First-principles data

Compound	Space group	Case	Method	Remark	Result	experiment
V2TiSrO8	P-3m1	started as P-3	HSE06 hybrid DFT	-	volume per atom 15 Å^3/atom	-
InSc2YN	P4/mmm	+1.5% biaxial strain in the (100) plane	r2SCAN+rVV10	-	mean density of states in a window of roughly ±0.2 eV centred on EF 0.496 states/eV per atom	-
Cu5La	F-43m	-	r2SCAN+SOC	-	heat of formation -0.1 eV atom⁻¹	Cu5La (P6/mmm): formation enthalpy = -0.131 eV/atom (298 K)
ordered InSbS0.5Te2.5	-	2D sheet, on the lattice of Bi2Sb2STe5	HSE06 hybrid DFT	-	calculated Eg^dir 0.236 eV	-
Ni3PdRu2GeSi2	Ama2	-	PET-OMat-S (machine-learned potential)	-	heat of formation -0.4 eV atom⁻¹	-
In2AgAu2Pd	R3m	-	HSEsol	-	mean density of states in a window of roughly ±0.2 eV centred on EF 0.340 states/eV per atom	-
Al3Se4	R-3m	-	r2SCAN+D3(BJ)	-	heat of formation -0.8 eV atom⁻¹	-
H6SeSBr2	R3m	-0.5% biaxial strain in the (0001) plane	rev-vdW-DF2	doubtful	conduction-band effective mass 0.32 m₀	-
ZnSrGe2O6	R-3	-	WC	-	hole effective mass (harmonic mean over directions) 2.059 m₀	-
GeWS2Se2	P-3m1	-	r2SCAN meta-GGA	-	mean density of states in a window of roughly ±0.2 eV centred on EF 0.208 states/eV per atom	-
BeCd2Se2Te	P3m1	-	r2SCAN meta-GGA	-	hole effective mass (harmonic mean over directions) 0.288 m₀; G_VRH 19.93 GPa; VRH Young's modulus 53.16 GPa; elastic stiffness c11 80.13 GPa; elastic stiffness c12 36.46 GPa	-
Nb2Sr2O7	Cmc21	-2.4% uniaxial strain along [001]	DFT (PBEsol)	-	volume per atom 14 Å^3/atom	unstrained Nb2Sr2O7 (Cmc21): volume = 13.58 Å³/atom (diffraction)
In4AlP3As2	I-4m2	-	DFT (PBEsol)	-	conduction-band effective mass 0.05 m₀	-
SrHfS3	I4/mcm	-	HSE06 hybrid DFT	-	theoretical density 5.169 g/cc; average distance from each atom to its closest neighbor 2.613 Å; a-axis length 6.801 Å; cell parameter along the c axis 10.07 Å; average nearest-neighbor distance at the 2-coordinate S site 2.506 Å	-
ordered Cd0.6Zn0.4S0.4Te0.6	Imm2	-	PET-MAD-S 1.6 (machine-learned potential)	-	min. optical phonon freq. at Γ (imag. as negative) 26.29 1/cm	-
In3PAsSb	Pm	-2% biaxial strain in the (001) plane	DFT-LDA	-	volume per atom 28 Å^3/atom	-